At the DD-RSH-CAM level, ordered Mg$_{0.5}$Zn$_{0.5}$O (space group #122) (+0.75% equibiaxial strain in (001)) shows a calculated band gap of 5.3 eV. In the lab, Mg0.5Zn0.5O (alloy) shows a band gap of 4.5 eV (film).
According to HSE06+D3(BJ), SnO (space group Pmn21) (+5.4% shear strain between [001] and [010]) has a calculated band gap of 2.0 eV. Experiment gives unstrained SnO (P4/nmm) a band gap of 0.7 eV (indirect, optical absorption).
According to r2SCAN, NbV$_4$Rh (space group #216) (uniaxial [001] strain of +1.5%) has a calculated band gap of 0.0 eV.
At the HISS level, CaMnIrGe$_2$ (space group #119) shows a calculated band gap of 0.0 eV.
At the OFR2 level, V$_2$C (space group #62) shows a calculated band gap of 0.0 eV. Experimentally, VC0.5 (alloy, orthorhombic, Pbcn) has a band gap of 0 eV (a metal, no gap).
According to HSE06, C$_6$H$_{12}$O$_6$Re$_2$S$_2$ (space group #2) (8 GPa) has a calculated band gap of 2.2 eV.
At the PBEsol level, Pd5ZnBi (space group P4/mmm) (+2% biaxial strain in the (001) plane) shows a calculated band gap of 0.0 eV.
At the B1WC level, ZnSiP$_2$ (space group #39) shows a calculated band gap of 1.0 eV. Experimentally, ZnSiP2 (chalcopyrite, I-42d) has a band gap of 2.15 eV (single crystal, 77 K, pseudodirect, lowest of three valence bands, polarized optical absorption).
According to B3LYP, 2H beta-GaSe (uniaxial [0001] strain of +1%) has a calculated band gap of 2.3 eV. In the lab, unstrained GaSe (P63/mmc) shows a band gap of 2.0 eV.
According to DD-r2SCANH, Li$_3$MoO$_3$Br$_3$ (space group #146) has a calculated band gap of 4.3 eV.
According to HSE12, GaAlS3 (space group Cmc21) has a calculated band gap of 3.8 eV.
At the HSE06+D3(BJ) level, AsOF (space group P21) (started as P1) shows a calculated band gap of 5.3 eV.
At the HSE06+D3 level, YbOCl (space group #166) (uniaxial [11$\bar{2}$0] strain of -2%) (remark: 4f levels left out) shows a calculated band gap of 6.1 eV.
According to r2SCAN, V3Al2C2N3 (space group R3m) (-1% biaxial strain in the (10-10) plane) has a calculated band gap of 0.0 eV.
At the r2SCAN level, MnPb$_4$ (space group #69) (-1% equibiaxial strain in (001)) (remark: not the ground state) shows a calculated band gap of 0.0 eV.
According to CAM-B3LYP, Cu2ZnHfS4 (space group Pmn21) has a calculated band gap of 5.5 eV.
At the r2SCAN level, Sc2Rh4ZnPb (space group R-3m) shows a calculated band gap of 0.0 eV.
At the M06-SX level, ordered Mg$_{1.5}$Hg$_{0.5}$Ag (space group #123) shows a calculated band gap of 0.0 eV.
According to HSE06, NaZn$_2$AlSe$_4$ (space group #121) has a calculated band gap of 2.7 eV.
At the HSE06 level, In2Ga3Al3As8 (space group P3m1) (P3m1 order with 40% unlike pairs) shows a calculated band gap of 1.0 eV.
According to HSE06, Na$_2$CAs$_2$ (space group #139) has a calculated band gap of 1.4 eV.
According to evGW0@r2SCAN, Ga4Al3NP6 (space group R3m) has a calculated band gap of 1.4 eV.
At the r2SCAN level, CsRbMg$_2$Bi$_2$ (space group #99) shows a calculated band gap of 0.9 eV.
According to PBEsol, Cr$_2$ZrTi$_2$CN$_4$ (space group #44) has a calculated band gap of 0.0 eV.
At the HSE06 level, MgZnS2 (space group P-4m2) (+1.5% biaxial strain in the (001) plane) shows a calculated band gap of 3.7 eV.
According to HSE06, MgTe (space group #216) (uniaxial [111] strain of -3%) has a calculated band gap of 3.1 eV. Experimentally, unstrained MgTe (zincblende, F-43m) has a band gap of 3.4 eV (direct, low temperature).
According to PBEsol+DMFT, CoRu$_2$Au (space group #123) has a calculated band gap of 0.0 eV.
At the HSE06 level, Mg$_3$Pb$_5$S$_8$ (space group #160) shows a calculated band gap of 1.6 eV.
At the r2SCAN+rVV10 level, NO$_2$ (space group #2) (3 GPa) shows a calculated band gap of 2.7 eV.
At the HSE06 level, In$_5$GaP$_2$As$_4$ (space group #99) (4.5 GPa) shows a calculated band gap of 0.0 eV.
At the LDA level, Pb2CdSnTe4 (space group I4/mmm) shows a calculated band gap of 0.0 eV.
At the evGW@r2SCAN level, Ge3Si3N8 (space group C2) shows a calculated band gap of 5.4 eV.